Simulation summary

Ge1 In2 O7 Si1 in Cm, monoclinic by DFT-PBEsol => volume 12 Å³/atom
PbFCl-type CaFBr in P4/nmm, neutral Br vacancy, 24-atom cell by DFT-PBEsol => mean outward shift of the defect site's first shell of neighbours -0.002 Å, largest shift of a host atom 0.011 Å
O4 Pt1 Rh1 in Pmmm, orthorhombic by DFT-PBE => calculated band gap 0.0 eV
(11-20) K4 Pd1 Pt1 surface in R-3m, rhombohedral, thickness t = 5.4 Å by vdW-DF => electron affinity 1.1 eV
MoGe in P6/mmm, (10-10) surface, 15.6 Å film by DFT (r2SCAN) (remark: doubtful: it includes the strain energy of another functional's geometry) => surface energy 1.8 J/m2
Se1 Ti1 in P63/mmc, hexagonal by DFT-PBEsol => density of states within about 0.4 eV of the Fermi level 0.608 states/eV per atom
Bi1 In1 Se3 in R3m, rhombohedral, 2D sheet, 1 ML by PBE+D3(BJ) (remark: doubtful) => ionization potential 6.1 eV
Al1 Ga1 N2 in P3m1, trigonal by DFT (LDA) => formation energy -1.3 eV/atom
Ga1 In1 Se2 in R3m, rhombohedral by r²SCAN+rVV10 => electron effective mass 0.11 m_e
sphalerite (ZnS), (110) surface, thickness t = 11.4 Å by PBE+D3(BJ) => electron affinity 3.7 eV [measured: electron affinity = 3.8 eV ((110) face, photoemission ionisation energy minus band gap)]
Bi2 O8 Sb1 Ta1 in Immm, orthorhombic by DFT (r2SCAN) => electron effective mass 0.39 m_e
Si1 Ta2 in I4/mcm, tetragonal, tin incorporated on the silicon sublattice (Sn_Si), x_Sn = 25% by DFT (r2SCAN) => lattice constant a 6.242 Å, lattice constant c 5.190 Å, mean distance from the doped site to its 10 nearest neighbours 2.743 Å, change in volume per atom 5.275 %
(010) Ga-I surface, thickness t = 7.7 Å by DFT-PBE (remark: doubtful) => density of states within about 0.2 eV of the Fermi level 0.439 states/eV per atom
(100) Hf1 O6 Sr2 Ti1 surface in I4/m, tetragonal, thickness t = 8.4 Å by DFT-PBE => electron affinity 2.9 eV
HfZrC2 in P4/mmm, (110) surface, 4.6 Å film by DFT-PBEsol (remark: doubtful: the k-mesh, or the interpolation on it, may be too coarse) => density of states within about 0.2 eV of the Fermi level 0.071 states/eV per atom
beta-NaFeO2-type MgSiN2, lithium incorporated on the magnesium sublattice (Li_Mg), substituted fraction x = 1/8 by vdW-DF-C09 => calculated widest gap near the Fermi level 4.021 eV, calculated gap between filled and empty levels 0.000 eV [measured: undoped MgSiN2 (wurtzite-type superstructure, orthorhombic, Pna21): band gap = 5.6 eV (powder, X-ray absorption and emission spectroscopy)]